Simulation summary

[MACE-MPA-0 (machine-learned potential)] N₄Nb₂TaTi (R3̄m): lowest zone-center optical phonon frequency (negative if imaginary) = 11.93 cm-1
[PET-OMAD-S (machine-learned potential)] AsBiGaIn (Pmm2), in the unit cell of InGaAsSb: incompressibility = 57 GPa
[DFT-r2SCAN] Pt2Si (P-62m), +3.6% uniaxial strain along [0001]: average lateral strain = -1.231 %
[DFT-PBEsol] CrVBi2 (P-3m1), +1.6% biaxial strain in the (0001) plane: net magnetic moment μ = 1.2 μB/atom
[PBE+D3(BJ)] GaIP (P3̄m1): volume per atom = 24 A^3/atom
[DFT-r2SCAN] tetragonal LaVO4 (I41/amd), +3% biaxial strain in the (100) plane: electron effective mass = 1.27 m0
[DFT-PBEsol] CuIn₂Pd₃Sn₂ (Pmm2), in the unit cell of Pd₃Ag₂CuSn₂: mean nearest-neighbour distance = 2.710 angstrom, average nearest-neighbor distance at the 12-coordinate In site = 2.843 angstrom
[GW (G₀W₀@PBE)] zinc-blende SeZn, +2% [111] uniaxial strain, lateral dimensions fixed: computed band gap = 2.2 eV [experiment: unstrained SeZn (cubic, F-43m): band gap 2.8 eV]
[DFT-PBEsol] YInAl2N4 (P2/m): volume per atom = 11 A^3/atom
[PBE+D3] Hg (P6/mmm), ε_[0001] = -1.6%, uniaxial: average band velocity magnitude at E_F = 10.59 10⁵ m/s
[DFT-r2SCAN] Co₂HfPdSi₄ (Pm): computed band gap = 0.0 eV
[DFT-PBE] HfO₆SnSr₂ (I4/m), in the unit cell of Sr₂RuSnO₆: computed band gap = 4.3 eV
[r2SCAN+rVV10] NiPdPt (P3m1): density of states within about 0.2 eV of the Fermi energy = 0.760 states/eV per atom, average band velocity magnitude at E_F = 4.684 10⁵ m/s, near-E_F spin polarization = -57.48 %, maximum site-projected spin moment = 1.094 μ_B
[DFT-PBE] Ga₂SnSr (P4/mmm), 0.5 GPa (remark: doubtful): density of states within about 0.2 eV of the Fermi energy = 0.528 states/eV per atom, average band velocity magnitude at E_F = 5.958 10⁵ m/s
[DFT-PBE] AlGaLa₂O₆ (R3̄), 15 GPa: computed lowest direct bandgap = 4.294 eV
[DFT-PBE] GeSi2O6 (C2) (remark: without LO-TO splitting): highest optical phonon frequency at Γ = 1084 cm-1
[DFT-PBE] cubic Bi₂Pt: density of states within about 0.4 eV of the Fermi energy = 0.383 states/eV per atom
[DFT-PBE] fcc Ru: volume per atom = 14 A^3/atom [experiment: Ru (P63/mmc): volume 13.57 Å³/atom (diffraction)]
[PBE+D3(BJ)] AsB₄N₃ (P6̄m2): computed band gap = 0.4 eV
[WC] bcc Ir: net magnetic moment μ = 0.5 μB/atom
[DFT-PBE] Co₇Pd₃ (P3m1): volume per atom = 12 A^3/atom
[PET-OMat-S (machine-learned potential)] Au₄BiIn₇ (Amm2): incompressibility = 47 GPa
[LAK] WC-type NbN (P-6m2), -4.5% biaxial strain in the (0001) plane: volume per atom = 10 A^3/atom [experiment: unstrained NbN (P-6m2): volume 10.44 Å³/atom (diffraction)]
[PBE+U] B₂GdRh (Pnma): net magnetic moment μ = 1.8 μB/atom